CsCu3O2 (P-3m1)
functional: r2SCAN meta-GGA
volume per atom: 21.0 Å³/atom
experiment: volume 21.65 Å³/atom (diffraction)

BaCdOS (Cmcm)
functional: r2SCAN meta-GGA
volume per atom: 21.8 Å³/atom

Bi2CdMgLi2 (P-4m2)
functional: r²SCAN+rVV10
volume per atom: 26.0 Å³/atom

LaBi3Te6 (C2/m)
functional: HSE06 hybrid DFT
volume per atom: 38.7 Å³/atom

Sn4Ge4SeS7 (P2_1)
functional: rev-vdW-DF2
volume per atom: 23.1 Å³/atom

LiPdH3 (Pm-3m)
functional: r2SCAN meta-GGA
volume per atom: 8.4 Å³/atom

BiNaP2Se6 (P2_1)
functional: r2SCAN meta-GGA
volume per atom: 26.2 Å³/atom

Pb4TeF6 (R-3m)
functional: r²SCAN+rVV10
volume per atom: 20.1 Å³/atom

Zr2CH2 (P-3m1)
functional: r2SCAN meta-GGA
volume per atom: 10.7 Å³/atom

KCa3GaAl2Ge3O14 (Cm)
functional: r²SCAN+rVV10
volume per atom: 13.4 Å³/atom

K2Ba7(O2)8 (P-1)
functional: HSE06 hybrid DFT
volume per atom: 18.2 Å³/atom

OsTa2C3 (P-62m)
functional: r2SCAN meta-GGA
volume per atom: 11.6 Å³/atom

Be12SiB6 (P3m1)
functional: DFT (PBEsol)
volume per atom: 7.8 Å³/atom

BeCoCr4O8 (F-43m)
functional: r²SCAN+U
volume per atom: 9.7 Å³/atom

SbBr4 (Fd-3m)
functional: r²SCAN+rVV10
volume per atom: 34.5 Å³/atom

nitrosyl fluoride (P2_12_12_1)
functional: r²SCAN+rVV10
volume per atom: 13.4 Å³/atom